Compound  Symmetry  Case  Method  Remark  Result  observed
chalcopyrite CuBSe2  I-42d  +1% biaxial strain in the (100) plane  r2SCANh  -  calculated band gap 2.39 eV  -
6H-silicon carbide  -  P63mc symmetry prior to optimization  RPA@r2SCAN  -  energy of formation -0.34 eV per atom  formation enthalpy -65.2 kJ/mol (6H, 298 K)
Nb₄Ru₄CN₃  P1̄  -  rev-vdW-DF2  -  density of states within about 0.4 eV of the Fermi level 0.653 states/eV per atom  -
Hf₆CoSe₂  P6̄2m  uniaxial [11̄00] strain of +1.6%  rVV10  -  density of states within about 0.2 eV of the Fermi level 0.570 states/eV per atom; energy relative to the unstrained cell 2.175 meV/atom; uniaxial stress, positive in tension 2.232 GPa  -
copper molybdate (CuMoO₄)  P4/nbm  -  MS-PBEl  -  density of states within about 0.4 eV of the Fermi level 0.501 states/eV per atom; spin polarisation near the Fermi level -84.11 %; largest spin moment on one atom 0.618 μB  -
Sr₂CuZn₂Sb₃  P6₃/mmc  at p = 2 GPa  PBEsol  -  volume 25.0 Å³ per atom  -
Mn₅NiCo₆  Cmmm  -  PBEsol  -  density of states within about 0.4 eV of the Fermi level 1.179 states/eV per atom; spin polarisation near the Fermi level 23.33 %; largest spin moment on one atom 2.762 μB  -
CoFe₅  Amm2  -  PBEsol+DMFT  -  largest lasting moment of a d shell in the paramagnet 0.505 μB; largest instantaneous moment of a d shell 1.907 μB; mass enhancement of the quasiparticles 1.599  -
Na2Ta2Se3S  P3m1  -1% biaxial strain in the (0001) plane  MGGAC  -  mean electron mass 0.49 electron masses  -
HfRu₂Cu  P4/mmm  -  AM05  -  density of states within about 0.2 eV of the Fermi level 1.172 states/eV per atom; mean Fermi velocity 3.242 10⁵ m/s  -
Y2AgGe6  Amm2  -  LDA  doubtful: the k-mesh, or the interpolation on it, may be too coarse  density of states within about 0.2 eV of the Fermi level 0.286 states/eV per atom  -
ReNi7  Fm-3m  -  HSE06  -  calculated band gap 0.00 eV  -
ZnMnSi  P4/nmm  -  OFR2  not the ground state; doubtful: it includes the strain energy of another functional's geometry  energy of formation -0.15 eV per atom  -
YPd₅Al₂  I4/mmm  -  SevenNet-0 (machine-learned potential)  -  energy of formation -0.95 eV per atom  -
Ni12MgSi3  P4/mmm  -  WC  -  density of states within about 0.4 eV of the Fermi level 0.909 states/eV per atom; largest spin moment on one atom 0.003 μB  -
Lu3As2Se  P-3m1  on the lattice of Sc3As2Se  HSE06  -  density of states within about 0.2 eV of the Fermi level 0.184 states/eV per atom  -
CaGa₄O₇  C2/c  uniaxial [010] strain of +1.5%  DD-r2SCANH  -  calculated smallest direct gap 5.851 eV  -
NbCo2  P63/mmc  +1.6% biaxial strain in the (0001) plane  HSE06  -  calculated band gap 0.00 eV  unstrained NbCo2 (MgCu2 type, Fd-3m): band gap 0 eV (a metal, no gap)
Sc₄AsTeSe₃  P1̄  P1̄-ordered, unlike-pair fraction 39%  r2SCAN+SOC  -  density of states within about 0.4 eV of the Fermi level 0.348 states/eV per atom  -
CuAg5Sn2  Pm  -  r2SCAN  -  energy of formation 0.05 eV per atom  -
Na₉PTe₃  Pm3̄m  -  HSE06  -  calculated band gap 1.46 eV  -
In₃Ga₅Se₅S₃  P3m1  (0001) in-plane biaxial strain of -0.75%  rev-vdW-DF2  -  hole mass (harmonic mean over directions) 0.247 m_e; energy relative to the unstrained cell 0.993 meV/atom; mean in-plane stress, positive in tension -0.760 GPa  -
Hf3Pt  Cmcm  -  PBEsol  -  volume 20.0 Å³ per atom  -
Pb₂MnZnO₂SeS  P3m1  -  PBEsol  -  volume 20.0 Å³ per atom  -
Mo₄S₃SeTe₄  P3m1  (0001) in-plane biaxial strain of +1.5%  r2SCAN+rVV10  -  mean in-plane stress, positive in tension 2.782 GPa  -
L12 Ni₃Sn  Pm3̄m  (001) in-plane biaxial strain of -0.5%  PBEsol  -  mean Fermi velocity 1.518 10⁵ m/s; energy relative to the unstrained cell 0.572 meV/atom; mean in-plane stress, positive in tension -1.371 GPa  -
Zr2Rh4CoNi  Cmmm  -  PBEsol  -  energy of formation -0.57 eV per atom  -
hcp iron  P6₃/mmc  -  EAM (force field)  -  volume 12.3 Å³ per atom  Fe (Im-3m): volume 11.73 Å³/atom (diffraction)
Y₄P₃Bi  Pm3̄m  -  vdW-DF2  -  longitudinal speed of sound in a polycrystal 5.135 km/s; transverse speed of sound in a polycrystal 3.079 km/s; elastic Debye temperature 339.1 K  -
indium monoselenide (InSe)  I4/mmm  (110) in-plane biaxial strain of -3%  HSE06  doubtful  calculated band gap 0.28 eV  unstrained InSe (phase not stated): band gap 1.19 eV (single crystal, 293 K)
Mn₃Pd₄  C2/m  -  HSE06  not the ground state  volume 15.7 Å³ per atom  -
Ba₃GeO₄  P4/mmm  -  PBEsol  -  energy of formation -2.11 eV per atom  -